{"formula": "ordered TiSi0.5Ge0.5", "sg": "P2/m", "xc": "PBEsol", "a-axis lattice constant [Å]": 2.827, "b-axis length [Å]": 3.763, "cell parameter along the c axis [Å]": 5.655, "ρ_calc [g cm⁻³]": 5.500, "mean nearest-neighbour distance [Å]": 2.601, "lattice parameter β (conventional cell) [°]": 99.65}
{"formula": "SrIrGe2", "sg": "R-3m", "xc": "MACE-MPA-0 (machine-learned potential)", "volume per atom [Å³/atom]": 21.8}
{"formula": "Al1 Cu1 Pt2", "sg": "P4/mmm", "xc": "HSE06", "volume per atom [Å³/atom]": 13.8}
{"formula": "Ba2 Bi2 O2 Te3", "sg": "C2/m", "xc": "MACE-MPA-0 (machine-learned potential)", "ΔH_f [eV per atom]": -1.46}
{"formula": "F5 Ga1 Li2", "sg": "P4/mmm", "xc": "PBEsol+D3(BJ)", "ΔH_f [eV per atom]": -2.48}
{"formula": "ordered MgMnSe0.5Te1.5", "sg": "P-4m2", "xc": "HSE06", "remark": "not the ground state", "calculated band gap [eV]": 2.19}
{"formula": "Ta2RuCu", "sg": "Cmmm", "xc": "HSE06", "lowest ω_opt(Γ) (< 0 if imaginary) [cm-1]": 101.2}
{"formula": "ordered LiNbSe1.5S0.5", "sg": "P3m1", "xc": "RPA@r²SCAN", "ΔH_f [eV per atom]": -1.32}
{"formula": "Ca2SiO4", "sg": "Fddd", "xc": "PBEsol", "low-frequency dielectric constant": 9.0}
{"formula": "Ba1 Ge3 Pd1", "sg": "I4mm", "xc": "SevenNet-l3i5 (machine-learned potential)", "remark": "without LO-TO splitting", "highest phonon wavenumber at q = 0 (without LO–TO splitting) [cm-1]": 180}
{"formula": "ordered CuAlSe0.5S0.5Te", "sg": "C2", "case": "-1.5% uniaxial deformation along [010]", "xc": "r2SCAN", "a-axis lattice constant [Å]": 12.76, "b-axis length [Å]": 5.676, "cell parameter along the c axis [Å]": 5.785, "ρ_calc [g cm⁻³]": 4.853, "mean nearest-neighbour distance [Å]": 2.388, "shortest bond length from Te to its first coordination sphere [Å]": 2.562}
{"formula": "AlBiO4", "sg": "Cmcm", "xc": "HSE06", "calculated minimum direct band gap [eV]": 1.888}
{"formula": "Cd2 Rb2 Sn1 Te4", "sg": "C2/m", "xc": "r²SCAN+SOC", "calculated minimum direct band gap [eV]": 1.381}
{"formula": "B1 Co1 Mg1", "sg": "P4/nmm", "xc": "r2SCAN", "intrinsic resistivity at 300 K [μΩ cm]": 14.3}
{"formula": "Ge3 Pd3 Ti2 W1", "sg": "Amm2", "xc": "PBEsol+DMFT", "maximum long-time d-shell magnetic moment in the paramagnetic phase [μ_B]": 0.293, "maximum instantaneous local moment of a d shell [μ_B]": 1.659, "QP mass enhancement": 1.171}
{"formula": "rock-salt barium telluride", "xc": "r2SCAN", "bulk elastic modulus [GPa]": 31, "lab value": "bulk modulus 29.4 GPa"}
{"formula": "CdHg2ZnS4", "sg": "Cm", "case": "-1.5% uniaxial strain along [100]", "xc": "HISS+SOC", "calculated minimum direct band gap [eV]": 1.831, "energy difference ΔE with respect to the unstrained lattice [meV/atom]": 1.385, "σ (uniaxial, tension positive) [GPa]": -1.242}
{"formula": "Ba2AgAuO4", "sg": "C2/m", "xc": "PBEsol", "calculated minimum direct band gap [eV]": 1.213}
{"formula": "W2Ti2S7Se", "sg": "P3m1", "case": "+3% biaxial strain in the (0001) plane", "xc": "rVV10", "density of states within about 0.4 eV of the Fermi energy [states/eV per atom]": 0.347, "energy difference ΔE with respect to the unstrained lattice [meV/atom]": 23.45, "mean biaxial stress (tension positive) [GPa]": 6.101}
{"formula": "Bi1 In2 P1", "sg": "P3m1", "xc": "PBEsol", "lowest ω_opt(Γ) (< 0 if imaginary) [cm-1]": 15.52}
{"formula": "strontium carbide", "sg": "C2/c", "case": "at the lattice parameters of BaC2", "xc": "HISS", "calculated minimum direct band gap [eV]": 4.909}
{"formula": "hexagonal Sb2Te", "case": "+1% isotropic strain within the (0001) plane", "xc": "HSE06+D3(BJ)", "density of states within about 0.2 eV of the Fermi energy [states/eV per atom]": 0.063, "energy difference ΔE with respect to the unstrained lattice [meV/atom]": 1.613, "mean biaxial stress (tension positive) [GPa]": 0.900}
{"formula": "ordered HgTeSe1.5S0.5", "sg": "Cm", "xc": "HSE06+D3", "calculated band gap [eV]": 1.07}
{"formula": "argutite (germanium dioxide)", "xc": "LDA", "average electronic part of the relative permittivity": 4.316, "mean long-wavelength refractive index": 2.078, "birefringence n_∥ − n_⊥ relative to the optic axis": 0.071, "lab value": "electronic permittivity 4.1 (in the basal plane), refractive index 2.016 (crystalline, 6-coordinated Ge, at 589 nm, mean over crystal directions if anisotropic); GeO2 (hexagonal, P3121): size of the birefringence 0.04"}